{"compound": "NbMoGe2Si2", "space_group": "Pm", "system": "+0.75% biaxial strain in the (001) plane", "method": "DFT-PBEsol", "density of states within about 0.4 eV of the Fermi energy [states/eV per atom]": 0.341}
{"compound": "WMo7N8", "space_group": "P3m1", "method": "revTPSS", "density of states within about 0.4 eV of the Fermi energy [states/eV per atom]": 0.408}
{"compound": "MnGa4", "space_group": "Im-3m", "system": "+2.4% biaxial strain in the (001) plane", "lab value": "MnGa4 (Im-3m): ordered moment 0.8 μB (for Mn, at 1.5 K, by neutron powder diffraction, on a polycrystal)", "method": "DFT-PBE", "density of states within about 0.4 eV of the Fermi energy [states/eV per atom]": 0.353, "maximum site-projected spin moment [μB]": 1.232}
{"compound": "WNb3Se2Te6", "space_group": "P3m1", "method": "DFT-r2SCAN", "remark": "doubtful", "density of states within about 0.4 eV of the Fermi energy [states/eV per atom]": 0.604}